DFT results

crystal, symmetry, system, method, remark, result, expt.
ordered InAs₀.₅Sb₀.₅, No. 156, -, PBE, -, wavenumber of the lowest-lying optical phonon at the Brillouin zone centre (negative if imaginary) 34.72 cm^-1, -
NbTaNa₂O₆, No. 146, "biaxial ε∥ = +1%, (0001) plane", rSCAN, -, calculated direct band gap 3.047 eV, -
Ni3Zn3Ge2, Pm, +0.5% biaxial strain in the (001) plane, PBEsol, -, DOS within ~0.2 eV of EF 0.390 states/eV per atom; elastic strain energy 0.325 meV per atom; mean in-plane stress σ∥ (positive = tensile) 0.832 GPa, -
arsenic monosulfide (AsS), No. 225, -, PET-OMAD-S (machine-learned potential), -, mean atomic volume 18.6 Å^3/atom, "AsS (P21/c): volume = 24.90 Å³/atom (293 K, diffraction)"
Ge₄SnC₃, No. 156, "biaxial ε∥ = +0.5%, (0001) plane", PET-OMat-S (machine-learned potential), -, elastic strain energy 0.496 meV per atom; mean in-plane stress σ∥ (positive = tensile) 0.980 GPa, -
ordered Mg₀.₅Cd₀.₅Cl₂, No. 10, -, HSE06@PBE, -, calculated direct band gap 5.164 eV, -
ScSbS3, -, sheet, rSCAN, -, calculated Eg 1.66 eV, -
ordered HgS₀.₅Se₀.₅, No. 156, "biaxial ε∥ = +1.2%, (0001) plane", Stillinger-Weber (force field), without LO-TO splitting, highest phonon wavenumber at q = 0 (without LO–TO splitting) 334 cm^-1, -
Sr2TiSnO6, Fm-3m, "+1% biaxial strain in the (110) plane, other dimensions held", PBE, -, mean nearest-neighbour (NN) spacing 2.161 Å; shortest O–neighbor distance in the first coordination shell 1.975 Å; maximum first-shell O–neighbour separation r_max 2.076 Å, -
ordered Mg₀.₅Zn₀.₅Br₂, -, "2D sheet, same cell size and shape as MgCdBr₄", PBE, -, ionisation energy 7.32 eV, -
SiAl7, P4/mmm, -, PBEsol, -, wavenumber of the lowest-lying optical phonon at the Brillouin zone centre (negative if imaginary) 135.1 cm^-1, -
VSi5C6, P-4m2, at 10 GPa, PBEsol, -, mean atomic volume 10.1 Å^3/atom, -
perovskite magnesium metagermanate, -, "biaxial ε∥ = +1%, (001) plane", LDA, -, calculated Eg 2.96 eV, "unstrained MgGeO3 (Pbca): optical gap = 5.68 eV (polycrystal, 295 K, diffuse reflectance)"
sodium lanthanum titanate (NaLaTi₂O₆), No. 25, pressure: 10 GPa, HSEsol, -, calculated direct band gap 3.760 eV, -
cubic barium stannate, No. 221, "uniaxial strain ∥ [001]: -1.5%, transverse dimensions constant", PBE, -, mean nearest-neighbour (NN) spacing 2.249 Å; shortest Sn–neighbor distance in the first coordination shell 2.061 Å; maximum first-shell Sn–neighbour separation r_max 2.092 Å, -
glaserite-type NaK₃Se₂O₈, No. 164, -, MACE-MPA-0 (machine-learned potential), -, mean atomic volume 16.9 Å^3/atom, volume = 16.29 Å³/atom (diffraction)